LuBiO3 (C2/c), Zr on Lu's site, site 4c at 0.25 0.25 0; r2SCAN with HSE06 band edges; zero phonon line (hole capture at charge 0): 3.26 eV; relaxation energy (hole capture at charge 0): 1.54 eV; mean phonon energy (hole capture at charge 0): 28 meV; lower bound on the Huang Rhys factor (hole capture at charge 0): 55.3; classical barrier to nonradiative capture (hole capture at charge 0): 0.48 eV; emission peak if radiative (hole capture at charge 0): 1.73 eV
molybdenite (MoS₂) (P6₃/mmc), complex of substitutional Cl on the S site and substitutional Se on the S site (Cl_S–Se_S); HSE06 hybrid DFT (remark: Cl_S–Se_S(0) has its parts in two layers; shallow levels aren't counted); lowest stable charge: 0 e
(1 0 1)-oriented RhSbO₄ surface (I4₁md), top layer a half-occupied layer of Sb, then O, from the bulk band edges; r2SCAN meta-GGA; ionization energy: 5.29 eV
ZnO (P6₃mc), substitutional F on the O site (F_O), 2a (0, 0, 0.13); HSE06 hybrid DFT; transition level above valence band (+1/0): 2.41 eV; transition level below conduction band (+1/0): 0.03 eV
(1 0 1)-oriented Cu₂PSe₄ surface (I4̄2m), top layer Se, then Cu; r2SCAN meta-GGA; tensile surface stress averaged over directions: -0.1 N/m
(0 0 1)-oriented orthorhombic KCdF₃ surface, top layer 2 F, then F, from the bulk band edges; HSE06 hybrid DFT; electron affinity: 2.93 eV
InSe (Pnnm), (010) surface, ending in Se over In, from the bulk band edges; HSE06 hybrid DFT; electron affinity: 5.15 eV; vs experiment: InSe (layered, R3m): electron affinity 4.45 eV (few layers)
rock-salt TiC, isolated Si impurity; r2SCAN meta-GGA (remark: it replaces Ti); heat of solution at saturation: 3.09 eV; change of volume: -3.2 Å³ per solute atom
Ge3TeSe2 (P3m1), Se vacancy, site 1c at 2/3 1/3 0.12, in the growth that favours it most; r2SCAN+rVV10 with HSE06 band edges (remark: further charges may be stable); formation energy with Fermi level at valence band top (charge +2): 1.49 eV; formation energy with Fermi level at valence band top (charge +1): 1.95 eV; formation energy with Fermi level at valence band top (charge 0): 2.17 eV
Bi₃InMo₂O₁₂ (C2/c), substitutional F on the O site (F_O), frac. coords [0.05, 0.29, 0.53], Wyckoff symbol 8f; r2SCAN with HSE06 band edges (remark: further charges may be stable); emission width at 300 K (hole capture at charge 0): 0.62 eV
wurtzite GaN, complex of F at an interstitial site and F at an interstitial site (Fᵢ–Fᵢ); HSE06 hybrid DFT (remark: the host may rearrange around F_i–F_i(+1)); net spin moment (charge +1): 1 μB
W₃Te₂Se₄ (P6̄m2), substitutional F on the Te site (F_Te), in the growth regime where the defect forms most readily; r2SCAN+rVV10 with HSE06 band edges; formation energy with Fermi level in mid gap: 1.18 eV